Calculated properties

Experiment gives unstrained Na2Si2O5 (β, P21/c) a density of 2.567 g/cm³ (X-ray density, X-ray diffraction). Within DFT (PBE), Na2Si2O5 in P4/mmm (-0.5% biaxial strain in the (100) plane) is found to have a lattice parameter c of 7.532 angstrom, a ρ_calc of 3.386 g/cc, a mean NN distance of 1.885 angstrom, a shortest O–X distance (X in the first shell) of 1.695 angstrom, a longest O bond length in the first coordination shell of 1.761 angstrom and a strain perpendicular to the (100) plane of 0.724 %.

In experiments on Cd1 Te1 (F-43m), the highest zone-centre phonon is 141 cm⁻¹ (Raman scattering). Cd1 Te1 was studied in PET-OMAD-S+D3(BJ) (machine-learned potential) (remark: without LO-TO splitting), where its maximum zone-center phonon frequency (no LO-TO splitting) equals 154 cm-1.

Within DFT (PBEsol), Ti2Ta2Co5Ni in P4mm (+2% uniaxial strain along [001], other dimensions held) (remark: doubtful) is found to have an energy difference ΔE with respect to the unstrained lattice of 4.187 meV/atom.

N5 Ti4 Zr1 in R-3m (+1.6% (10-10) biaxial strain) was studied in DFT (PBE), where its cell volume per atom equals 10 Å^3/atom.

Ga1 In2 P3 in Cm (-1% (001) biaxial strain) was studied in PBE0@PBE, where its computed VBM–CBM gap equals 2.4 eV.

Cl3 Cu1 Li2 in P-3m1 (under an applied pressure of 9 GPa) was studied in PET-OMAD-S+D3(BJ) (machine-learned potential), where its cell volume per atom equals 13 Å^3/atom.

Within DFT (r2SCAN), As5 In6 P1 in P3m1 is found to have a cell volume per atom of 28 Å^3/atom.

Fe3 Mn1 in P4/mmm (+2% (110) biaxial strain) was studied in RPBE, where its D(E) averaged from about 0.2 eV below to about 0.2 eV above E_F equals 1.143 states/eV per atom, its ⟨v_F⟩ equals 2.604 10⁵ m/s, its spin polarization P close to the Fermi level equals 50.20 %, its maximum local spin moment equals 2.221 μ_B, its energy difference ΔE with respect to the unstrained lattice equals 5.764 meV/atom and its direction-averaged in-plane stress σ_ip (positive for tension) equals 4.470 GPa.

PbRuPAs in P3m1 was studied in DFT-LDA, where its cell volume per atom equals 23 Å^3/atom.

Within RPBE, As1 Ga1 In1 N1 in R3m (remark: doubtful) is found to have a D(E) averaged from about 0.2 eV below to about 0.2 eV above E_F of 0.303 states/eV per atom and a ⟨v_F⟩ of 3.560 10⁵ m/s.

When Al1 La1 O3 (Pm-3m) is measured, the volume is 11.08 Å³/atom (diffraction). Al1 La1 O3 in Imma was studied in PET-MAD-S 1.6 (machine-learned potential), where its cell volume per atom equals 11 Å^3/atom.

Within DFT (PBEsol), alpha-Cd3TeO6 (+2% (001) biaxial strain) is found to have an effective mass of electrons of 0.16 m₀.

Within DFT (PBE), RbSrLaWO6 in F-43m (remark: doubtful) is found to have a hole effective mass (harmonic mean over directions) of 2.062 m₀.

B2 Fe1 Pd1 in I-4m2 (using the FeNiB2 cell parameters) was studied in DFT (PBEsol), where its magnetic moment per atom equals 0.2 μ_B/atom.

Br1 Cr1 Mg1 P1 in Pmm2 ([010], [001] shear strain component = +1.5%) was studied in DFT-LDA, where its computed VBM–CBM gap equals 0.0 eV.

Nb3 O8 Ru1 in R-3 was studied in SevenNet-0 (machine-learned potential), where its lowest zone-centre optic mode frequency (negative when imaginary) equals -92.75 cm-1.

B2 N3 Sc1 in P3m1 was studied in DFT (PBEsol), where its cell volume per atom equals 8 Å^3/atom.

Fe9 Ni1 Pt2 in P4/mmm was studied in DFT-LDA, where its D(E) averaged from about 0.4 eV below to about 0.4 eV above E_F equals 1.126 states/eV per atom, its spin polarization P close to the Fermi level equals -42.89 % and its maximum local spin moment equals 2.736 μ_B.

Within DFT-LDA, Br6 K2 Pb1 Sn1 in P4/m (under an applied pressure of 4 GPa) is found to have a cell volume per atom of 31 Å^3/atom.

CdI2-type PtSe2 (-1% (0001) biaxial strain) was studied in DFT (r2SCAN), where its D(E) averaged from about 0.2 eV below to about 0.2 eV above E_F equals 0.191 states/eV per atom and its ⟨v_F⟩ equals 4.524 10⁵ m/s.

Within revTPSS, Al3 As3 Ga2 P2 in Imm2 is found to have a cell volume per atom of 22 Å^3/atom.

CoNi3V8 in Pm-3m was studied in AM05, where its computed VBM–CBM gap equals 0.0 eV.

Measurements on SnTe (Fm-3m) find a bulk modulus of 43.5 GPa (cubic, 300 K). beta-SnTe was studied in optB88-vdW, where its compression modulus equals 39 GPa.

Within MACE-MPA-0 (machine-learned potential), Mo1 Sn2 in P6222 is found to have a single-crystal elastic constant C44 of 48.39 GPa, a ν_VRH of 0.277, a longitudinal acoustic velocity (polycrystalline average) of 4.157 km/s, a polycrystalline transverse sound velocity of 2.310 km/s and a Θ_D (elastic) of 283.9 K.

Fe1 Mn1 Pd1 Pt1 in Cmmm (-1% (001) biaxial strain) was studied in DFT (PBEsol), where its cell volume per atom equals 14 Å^3/atom.

Mo1 Se6 Ta1 V2 in R3 was studied in DFT (PBE), where its D(E) averaged from about 0.2 eV below to about 0.2 eV above E_F equals 0.609 states/eV per atom, its spin polarization P close to the Fermi level equals 62.47 % and its maximum local spin moment equals 1.573 μ_B.

Within DFT-LDA, V3B4 in Immm (+2% biaxial strain in the (010) plane, other dimensions held) is found to have a D(E) averaged from about 0.2 eV below to about 0.2 eV above E_F of 0.431 states/eV per atom.

Ga2 In1 N3 in Cm (-2% (001) biaxial strain) was studied in DFT (PBEsol), where its longest In bond length in the first coordination shell equals 2.132 angstrom and its strain perpendicular to the (001) plane equals 1.721 %.

Within DFT (PBEsol), Ag1 Cu2 Ni1 in P4/mmm is found to have a cell volume per atom of 12 Å^3/atom.

Si1 Ti1 in Cmmm (+1.5% (001) biaxial strain) was studied in DFT-LDA (remark: without LO-TO splitting), where its maximum zone-center phonon frequency (no LO-TO splitting) equals 370 cm-1.

Within DFT (PBE), an isolated sheet of Ge2 Se1 Te1 (uniaxial strain ε_xx = -1%, x ∥ shortest lattice vector) is found to have a lateral strain ε_lat (in-plane) of 0.807 %.

Ga1 In1 P2 in Cm was studied in PET-OMat-S (machine-learned potential), where its cell volume per atom equals 24 Å^3/atom.